Computed values

Task: estimate the PBEsol+D3(BJ) result for SrCaAuN [#63].
Answer: V/N 20.1 Å³ per atom

Q: What does SevenNet-0 (machine-learned potential) give for zirconium silicate (ZrSiO₄) [#31]?
A: The V/N is 11.4 Å³ per atom.
In experiments on ZrSiO4 (I41/amd), the volume is 10.99 Å³/atom (diffraction).

Task: estimate the PBEsol result for Hf4IrAs [P4/mcc].
Answer: V/N 19.0 Å³ per atom

Q: What does LDA give for WPd₂Au₂ [#8]?
A: The V/N is 15.2 Å³ per atom.

Q: What does r²SCAN give for AgCuIn₂S₄ [#121]?
A: The V/N is 22.8 Å³ per atom.

Task: estimate the SevenNet-l3i5 (machine-learned potential) result for NdNi₂GeSb [#129].
Answer: V/N 18.4 Å³ per atom

Task: estimate the HSE06 result for CsK2Br3 [Immm].
Answer: V/N 41.4 Å³ per atom

Task: estimate the PBEsol result for Na2LaYTe4 [P2/m].
Answer: V/N 32.1 Å³ per atom